Simulation summary

Q: What does DFT-LDA give for face-centered cubic palladium?
A: The volume per atom is 14 A^3/atom.
Experiment gives it a volume of 14.75 Å³/atom (diffraction).

Q: What does GGA-PBEsol give for MnAs [P63/mmc]?
A: The volume per atom is 15 A^3/atom.
Measurements on MnAs (Pnma) find a volume of 16.73 Å³/atom (diffraction).

Q: What does MACE-MPA-0 (machine-learned potential) give for monoclinic RuPtNi₂Ge₄ [Pm]?
A: The volume per atom is 15 A^3/atom.

Q: What does PBEsol+D3 give for SiGeC6 [P-4m2] (1 + 1 superlattice)?
A: The volume per atom is 8 A^3/atom.

Q: What does MACE-MPA-0 (machine-learned potential) give for orthorhombic zirconium titanate [P2₁2₁2]?
A: The volume per atom is 12 A^3/atom.

Q: What does GGA-PBEsol give for tetragonal molybdenum(VI) oxide [P4/nmm]?
A: The volume per atom is 14 A^3/atom.
Experiment gives MoO3 (Pnma) a volume of 12.68 Å³/atom (diffraction).

Task: estimate the PET-OMAD-S (machine-learned potential) result for K2AgAs [Cmcm].
Answer: volume per atom 29 A^3/atom
As measured, K2AgAs (C2221) has a volume of 29.86 Å³/atom (diffraction).

Q: What does PET-MAD-S 1.6 (machine-learned potential) give for tetragonal TiSiGe₂ [P-4m2]?
A: The volume per atom is 23 A^3/atom.

Q: What does SevenNet-l3i5 (machine-learned potential) give for cubic RuCoZnSi [F-43m]?
A: The volume per atom is 12 A^3/atom.

Task: estimate the SevenNet-0 (machine-learned potential) result for CoNiAsP [P-3m1] (4 + 4 superlattice).
Answer: volume per atom 13 A^3/atom

Task: estimate the r2SCAN+D3(BJ) result for AgLi2Sb [Fm-3m] (remark: doubtful: the cell's symmetry or starting geometry may have kept it from a lower structure).
Answer: volume per atom 17 A^3/atom
In experiments on AgLi2Sb (F-43m), the volume is 17.83 Å³/atom (diffraction).

Q: What does PET-OMAD-S (machine-learned potential) give for hexagonal NbWAlC [P6₃mc]?
A: The volume per atom is 14 A^3/atom.

Task: estimate the GGA-PBE result for trigonal InGaPSb [P3m1].
Answer: volume per atom 29 A^3/atom

Q: What does PET-OMat-S (machine-learned potential) give for rutile vanadium dioxide (remark: doubtful: it relaxed to a cell whose proportions differ from the given one's by over 8%)?
A: The volume per atom is 10 A^3/atom.
As measured, it has a volume of 9.77 Å³/atom (diffraction).

Task: estimate the SevenNet-l3i5 (machine-learned potential) result for trigonal GdYO₃ [P3m1].
Answer: volume per atom 14 A^3/atom

Task: estimate the PET-MAD-S 1.6+D3(BJ) (machine-learned potential) result for monoclinic SiGeTeS₃ [P2] (superlattice period 2 + 2).
Answer: volume per atom 25 A^3/atom

Q: What does MACE-MPA-0 (machine-learned potential) give for triclinic Hf₂NbWO₈ [P1] (superlattice period 1 + 1)?
A: The volume per atom is 12 A^3/atom.

Task: estimate the GGA-PBEsol result for tetragonal VNbO₄ [I-4m2].
Answer: volume per atom 12 A^3/atom

Q: What does GGA-PBE give for orthorhombic Sc₄AlInN₆ [Pmmm] (superlattice period 1 + 1)?
A: The volume per atom is 11 A^3/atom.

Q: What does GGA-PBEsol give for GeSiO4 [P21]?
A: The volume per atom is 15 A^3/atom.

Task: estimate the GGA-PBEsol result for ScAlN2 [I41/amd].
Answer: volume per atom 10 A^3/atom

Q: What does GGA-PBE give for orthorhombic MgFeS₂O₈ [Amm2] (superlattice period 2 + 2)?
A: The volume per atom is 12 A^3/atom.

Task: estimate the GGA-PBE result for monoclinic Ta₂AsP [Cm].
Answer: volume per atom 17 A^3/atom

Q: What does PET-OMAD-S (machine-learned potential) give for monoclinic Sc₂V₂AlGaAs₂ [Pm] (superlattice period 1 + 1)?
A: The volume per atom is 16 A^3/atom.